DFT results

Zr<sub>2</sub>PdSb<sub>3</sub> (#115), -1.5% (001) biaxial strain
functional: PET-OMat-S (machine-learned potential)
volume: 22.3 Å³/atom

CdS (#160), +1.5% (0001) biaxial strain
functional: PBEsol
volume: 25.1 Å³/atom
experiment: unstrained CdS (F-43m): volume = 24.81 Å³/atom (diffraction)

α-Ge<sub>3</sub>N<sub>4</sub>
functional: r²SCAN+D3(BJ)
volume: 12.3 Å³/atom

WAlO<sub>4</sub> (#12), +2% (001) biaxial strain
functional: r2SCAN
volume: 10.1 Å³/atom
experiment: unstrained WAlO4 (C2/m): volume = 9.78 Å³/atom (diffraction)

NaZnAs (#194)
functional: r2SCAN
volume: 21.6 Å³/atom

TiSi<sub>2</sub>Se<sub>6</sub> (#162)
functional: r2SCAN
volume: 20.7 Å³/atom

Mg<sub>2</sub>Pd<sub>2</sub>Al (#71)
functional: PBEsol
volume: 17.2 Å³/atom

quaternary Heusler MnCoNiSn (F-43m), -1% biaxial strain in the (001) plane
functional: MACE-MPA-0 (machine-learned potential)
volume: 13.7 Å³/atom

Ge<sub>5</sub>Si<sub>3</sub> (#8), +2% (010) biaxial strain
functional: HSE06
volume: 22.5 Å³/atom

ScS<sub>2</sub> (#12)
functional: PBEsol
volume: 18.9 Å³/atom

AgAuS<sub>2</sub> (#12), uniaxially strained by -1% along [100]
functional: rVV10
volume: 21.2 Å³/atom

antifluorite Li<sub>2</sub>Te
functional: LC-ωPBE
volume: 22.2 Å³/atom
experiment: volume = 22.93 Å³/atom (diffraction)